Computed values

At the PET-OMat-S (machine-learned potential) level, Na2Be3S4 (P-6m2) shows a lowest optical phonon at the zone centre (negative if imaginary) of 53.64 cm⁻¹.

At the WC level, barium disilicide (BaSi$_2$) (P-3m1) (lattice parameters set to CaSi$_2$ values) shows a lowest optical phonon at the zone centre (negative if imaginary) of 181.6 cm⁻¹.

According to PBE, the Ti-W compound TiW (Cmme) has a lowest optical phonon at the zone centre (negative if imaginary) of 51.63 cm⁻¹.

According to MACE-MPA-0 (machine-learned potential), Ba$_3$HfZr$_2$O$_9$ (barium hafnium zirconium oxide) (P4/mmm) has a lowest optical phonon at the zone centre (negative if imaginary) of 65.02 cm⁻¹.

At the PBE level, RbZn$_4$As$_3$ (rubidium zinc arsenide) (P4/mmm) (+0.75% biaxial strain parallel to (001)) shows a lowest optical phonon at the zone centre (negative if imaginary) of 28.37 cm⁻¹.

At the BLYP level, Hg$_2$TeS (P-4m2) shows a lowest optical phonon at the zone centre (negative if imaginary) of 15.14 cm⁻¹.

According to PBE, LaLuO3 (P3m1) (+0.8% uniaxial strain along [0001]) has a lowest optical phonon at the zone centre (negative if imaginary) of 92.74 cm⁻¹ and a mean electronic relative permittivity of 4.489.

According to PET-OMat-S (machine-learned potential), a 2D form of tin monoselenide (SnSe) has a lowest optical phonon at the zone centre (negative if imaginary) of 43.51 cm⁻¹.

According to PBEsol, In$_2$GaAs$_3$ (indium gallium arsenide) (P3m1) has a lowest optical phonon at the zone centre (negative if imaginary) of 38.59 cm⁻¹.

According to PBE, greenockite (cadmium sulphide) (under 3 GPa) has a lowest optical phonon at the zone centre (negative if imaginary) of 40.41 cm⁻¹.

At the PBE+D3(BJ) level, Mo2SSe2Te (P3m1) (at 4 GPa) shows a lowest optical phonon at the zone centre (negative if imaginary) of 42.76 cm⁻¹.

At the PBEsol level, InGaAl2P4 (R3m) (biaxial ε∥ = -1%, (0001) plane) shows a lowest optical phonon at the zone centre (negative if imaginary) of 50.61 cm⁻¹.

According to PBE, ScAlN$_2$ (scandium aluminum nitride) (R-3m) (under biaxial strain of +2% in the (11-20) plane, other dimensions fixed) has a lowest optical phonon at the zone centre (negative if imaginary) of 172.9 cm⁻¹.

At the PBE level, a 2D form of gallium(II) sulfide (GaS) (uniaxially strained in-plane by +6%, normal to a shortest lattice vector, remaining dimensions unchanged) shows a lowest optical phonon at the zone centre (negative if imaginary) of 66.12 cm⁻¹.

According to PBE, A-type scandia has a lowest optical phonon at the zone centre (negative if imaginary) of 176.9 cm⁻¹ and a mean electronic relative permittivity of 5.153. Measurements on Sc2O3 (Ia-3) find an electronic permittivity of 4 (from n squared).

At the MACE-MPA-0 (machine-learned potential) level, HfZr$_2$Ti$_2$O$_{10}$ (hafnium zirconium titanium oxide) (R-3m) shows a lowest optical phonon at the zone centre (negative if imaginary) of -92.84 cm⁻¹.

At the PBE+D3(BJ) level, rhombohedral SbI3 (R-3) (+1% biaxial strain in the (0001) plane) shows a lowest optical phonon at the zone centre (negative if imaginary) of 35.88 cm⁻¹, a mean electronic relative permittivity of 7.484 and a long-wavelength refractive index (mean over directions) of 2.736. When unstrained SbI3 (R-3) is measured, the electronic permittivity is 4.4 (along c) and the refractive index is 2.78 (at 589 nm, 298 K).

At the PET-OMat-S (machine-learned potential) level, the Co-Ni-Fe compound CoNi$_2$Fe$_3$ (P3m1) shows a lowest optical phonon at the zone centre (negative if imaginary) of 146.1 cm⁻¹.

At the SevenNet-0 (machine-learned potential) level, TaSbO$_5$ (I4mm) shows a lowest optical phonon at the zone centre (negative if imaginary) of -127.5 cm⁻¹.

At the r²SCAN level, Cd3S2Te (P-3m1) shows a lowest optical phonon at the zone centre (negative if imaginary) of 51.48 cm⁻¹.

According to MACE-MPA-0 (machine-learned potential), mercury(II) phosphide (Hg$_3$P$_2$) (Pn-3m) has a lowest optical phonon at the zone centre (negative if imaginary) of -31.62 cm⁻¹.

According to GFN1-xTB (tight binding), InGa4AlN6 (Cm) has a lowest optical phonon at the zone centre (negative if imaginary) of 70.37 cm⁻¹.

According to PBE, strontium hydride chloride (SrHCl) (P6$_3$/mmc) has a lowest optical phonon at the zone centre (negative if imaginary) of 76.54 cm⁻¹.

According to PET-OMAD-S (machine-learned potential), TiHfSi (titanium hafnium silicide) (P6$_3$/mmc) (+2.4% biaxial strain parallel to (0001)) has a lowest optical phonon at the zone centre (negative if imaginary) of 103.3 cm⁻¹.

According to PET-MAD-S 1.6+D3(BJ) (machine-learned potential), aluminum nitride (AlN) (Fm-3m) (-2% biaxial strain parallel to (001)) has a lowest optical phonon at the zone centre (negative if imaginary) of 387.8 cm⁻¹.

According to PBEsol, Sn3SeTe2 (P-3m1) has a lowest optical phonon at the zone centre (negative if imaginary) of 27.48 cm⁻¹.

According to MACE-MPA-0 (machine-learned potential), Si$_3$GeSn$_2$ (Imm2) has a lowest optical phonon at the zone centre (negative if imaginary) of 81.26 cm⁻¹.

According to PBEsol, the Al-Cu compound Al$_2$Cu (P-3m1) (under biaxial strain of +2% in the (0001) plane, other dimensions fixed) has a lowest optical phonon at the zone centre (negative if imaginary) of 153.6 cm⁻¹.

At the r²SCAN level, Al$_2$GaPAs$_2$ (I-4m2) (+3% biaxial strain parallel to (001)) shows a lowest optical phonon at the zone centre (negative if imaginary) of 87.13 cm⁻¹.

At the r²SCAN level, Al$_4$PN$_3$ (P-43m) shows a lowest optical phonon at the zone centre (negative if imaginary) of 255.2 cm⁻¹.

At the MACE-MPA-0 (machine-learned potential) level, CdIn$_2$SnO$_6$ (cadmium indium tin oxide) (P-6m2) shows a lowest optical phonon at the zone centre (negative if imaginary) of -151.5 cm⁻¹.

According to MACE-MPA-0 (machine-learned potential), ScFeO3 (R3m) has a lowest optical phonon at the zone centre (negative if imaginary) of -106.9 cm⁻¹.